Calculated properties

Cs2PtF6 [Fm-3m] was studied in hybrid DFT (HSE06), where its calculated energy band gap equals 5.14 eV.
tetragonal CsCo$_{2}$AsTe [I4mm] was studied in DFT (r2SCAN), where its cell volume per atom equals 25.5 Å³/atom.
monoclinic Ag$_{5}$FeCl$_{8}$ [C2/m] was studied in the learned potential PET-OMATPES, at its own relaxed structure and not DFT's, where its volume V after geometry optimisation with a machine-learned force field equals 22.71 Å³/atom, its ML-potential energy of formation for structures optimised with the same potential equals -0.704 eV per atom and its formation energy with respect to competing phases, with relaxations and energies from the same ML interatomic potential equals 55 meV atom⁻¹.
orthorhombic manganous carbonate [Pnma] (transition: Néel) was studied in r2SCAN+U fit to orders, mean field, where its Néel temperature in the mean-field approximation from a fit to the energies of magnetic configurations equals 45 K.
Within DFT-PBE, orthorhombic diiron trioxide [Pbcn] is found to have a ρ$_{calc}$ of 3.34 g/cc, an energy relative to competing phases of -28 meV atom⁻¹ and a cohesive energy of 5.12 eV per atom. In the lab, Fe2O3 (R-3c) shows a cohesive energy of 4.98 eV per atom. In the lab, Fe2O3 (maghemite) shows a density of 5 g/cm³ (approximate, natural mineral).
Within DFT (r2SCAN), RbNiCrF6 [P42/mmc] is found to have a formation energy of -2.79 eV per atom.
orthorhombic Ca$_{2}$Ni$_{3}$Ge$_{2}$ [Pmma] was studied in DFT (r2SCAN), where its formation energy equals -0.51 eV per atom.
Within DFT (r2SCAN), CaCu2Sn2 [P4/nmm] is found to have a ρ$_{calc}$ of 6.40 g/cc, an energy relative to competing phases of 31 meV atom⁻¹, a cohesive energy of 3.59 eV per atom and a N(E$_{F}$) of 0.35 per eV per atom.
Within GLLB-SC, Li4TiS4 [I-42m] is found to have a calculated minimum direct gap minus fundamental gap from GLLB-SC of 0.36 eV.
Within DFT-PBE, cubic CsPdF$_{3}$ [Pm-3m] is found to have a largest site-resolved magnetic moment of 0.94 μB, a magnetisation μ$_{0M}$ of 0.00 T and an energy of the lowest non-ferromagnetic order relative to the ferromagnetic state of -97 meV per magnetic atom.
Within r2SCAN+rVV10, BaHAt [R-3m] is found to have a magnetic moment of 0.00 Bohr magnetons per atom.
monoclinic Zr$_{5}$S$_{9}$Cl$_{2}$ [C2/m] was studied in r2SCAN+rVV10, where its calculated minimum vertical gap of the isolated monolayer minus its band gap equals 0.00 eV, its isolated-layer ionization energy IE (work function if metallic) equals 7.05 eV, its vacuum level difference across the freestanding monolayer equals 0.00 eV, its calculated E$_{g}$(monolayer) − E$_{g}$(bulk) equals 0.18 eV and its isolated-layer net areal moment density m/A equals 0 μB per nm².
Within hybrid DFT (HSE06), orthorhombic ordered Rb$_{0.5}$K$_{0.5}$O [Imm2] is found to have a calculated energy band gap of 3.61 eV.
Within hybrid DFT (HSE06), orthorhombic Cs$_{2}$SiAs$_{2}$ [Ibam] is found to have a calculated minimum vertical gap between the valence and conduction bands of 2.11 eV.
RbBiO3 [Cmcm] was studied in r2SCAN+rVV10, where its cell volume per atom equals 15.9 Å³/atom.
orthorhombic NaVF$_{3}$ [Pnma] was studied in hybrid DFT (HSE06), where its calculated energy band gap equals 3.64 eV.
CdZrF6 [Fm-3m] was studied in PBE0, where its formation energy equals -3.37 eV per atom.
rhombohedral LiNi$_{2}$NbO$_{6}$ [R3] was studied in DFT (r2SCAN), where its ρ$_{calc}$ equals 5.27 g/cc, its energy relative to competing phases equals 82 meV atom⁻¹ and its cohesive energy equals 5.29 eV per atom.
Within rev-vdW-DF2, monoclinic Cs$_{2}$Ta$_{3}$I$_{6}$Cl$_{3}$ [C2/m] is found to have a formation energy of -1.07 eV per atom.
Within r2SCAN+rVV10, orthorhombic K$_{2}$CuAs [Cmcm] is found to have a ρ$_{calc}$ of 3.32 g/cc, an energy relative to competing phases of -27 meV atom⁻¹ and a cohesive energy of 2.70 eV per atom.
Within hybrid DFT (HSE06), orthorhombic bismuth cobaltate [Pcca] is found to have a bandgap calculated with the HSE06 hybrid functional of 2.20 eV. When BiCoO3 (tetragonal perovskite, P4mm) is measured, the band gap is 1.7 eV (powder, soft X-ray emission and absorption).
orthorhombic Cr$_{2}$IrPt$_{5}$ [Cmmm] was studied in DFT-PBE, where its ρ$_{calc}$ equals 17.83 g/cc, its energy relative to competing phases equals 22 meV atom⁻¹, its cohesive energy equals 5.63 eV per atom and its N(E$_{F}$) equals 1.12 per eV per atom.
Within DFT (r2SCAN), tetragonal ordered PaGe$_{2.25}$Si$_{0.75}$ [P4/mmm] is found to have a ρ$_{calc}$ of 9.19 g/cc, an energy relative to competing phases of 27 meV atom⁻¹, a cohesive energy of 5.03 eV per atom and a N(E$_{F}$) of 0.61 per eV per atom.
monoclinic cobaltic fluoride [C2/c] (element: Co) was studied in PBEsol+U+V (U and V by linear response), where its energy gap at the PBEsol+U+V level equals 3.64 eV.